Simulation summary

1. BN (F-43m), +1% biaxial strain in the (001) plane: CHGNet 0.3.0 (machine-learned potential) volume 6 Å³/atom; vs measured: unstrained BN (F-43m): volume = 5.91 Å³/atom (diffraction)
2. Cd2SSe (Cm): PBEsol volume 26 Å³/atom
3. As3GaIn2 (P3m1): PBE+D3 volume 27 Å³/atom
4. galena (lead monosulfide) (Fm-3m): r²SCAN volume 27 Å³/atom; vs measured: volume = 25.98 Å³/atom (200 K, diffraction)
5. Cu5W (P6322): PBE volume 13 Å³/atom
6. Br5LiNa4 (I4/mmm): PET-MAD-S 1.6 (machine-learned potential) volume 25 Å³/atom
7. CdHgSe4Zn2 (P3m1), +3% (0001) biaxial strain: PET-OMAD-S (machine-learned potential) volume 26 Å³/atom
8. HfN3NbZr (I4mm), +1% (001) biaxial strain: PET-MAD-S 1.6 (machine-learned potential) volume 12 Å³/atom
9. MgPb2Te8Zn5 (P3m1): PET-MAD-S 1.6 (machine-learned potential) volume 33 Å³/atom
10. B2CoPt (Pmn21): SevenNet-l3i5 (machine-learned potential) volume 10 Å³/atom
11. rock-salt barium monosulfide: PBE volume 33 Å³/atom; vs measured: volume = 32.58 Å³/atom (diffraction)
12. Ge3O6S (Cmcm): rev-vdW-DF2 volume 15 Å³/atom
13. Al2BaSi2 (Pnma), -0.75% (001) biaxial strain: PET-OMAD-S (machine-learned potential) volume 23 Å³/atom; vs measured: unstrained Al2BaSi2 (Pnma): volume = 23.12 Å³/atom (10 K, diffraction)
14. aluminium nitride, at a pressure of 3 GPa: PBEsol volume 10 Å³/atom; vs measured: AlN (P63mc) at ambient pressure: volume = 10.43 Å³/atom (diffraction)
15. rubidium fluoride (Fm-3m), uniaxial [110] strain of -1%: PET-MAD-S 1.6 (machine-learned potential) volume 22 Å³/atom; vs measured: unstrained RbF (Fm-3m): volume = 22.43 Å³/atom (diffraction)
16. BiKO6ScTa (P4mm): PBE volume 16 Å³/atom
17. C3GeSi4 (P3m1): rev-vdW-DF2 volume 13 Å³/atom
18. NiZnGa4 (C2/m): PBEsol volume 16 Å³/atom
19. 1T-palladium disulfide: rev-vdW-DF2 volume 17 Å³/atom; vs measured: PdS2 (Pbca): volume = 18.99 Å³/atom (diffraction)
20. diindium trioxide (C2/m), uniaxial [001] strain of +1%: PET-MAD-S 1.6+D3(BJ) (machine-learned potential) volume 13 Å³/atom; vs measured: unstrained In2O3 (R-3c): volume = 12.61 Å³/atom (diffraction)
21. InLi2N (Cmcm): PBE volume 14 Å³/atom
22. zircon-type scandium(III) phosphate (I41/amd), +1% (001) biaxial strain: LDA volume 10 Å³/atom; vs measured: unstrained ScPO4 (I41/amd): volume = 10.43 Å³/atom (diffraction)
23. AlGaN2 (P3m1): SevenNet-l3i5+D3(BJ) (machine-learned potential) volume 11 Å³/atom
24. AlInSb2 (R3m), at a pressure of 1.5 GPa: PBE volume 32 Å³/atom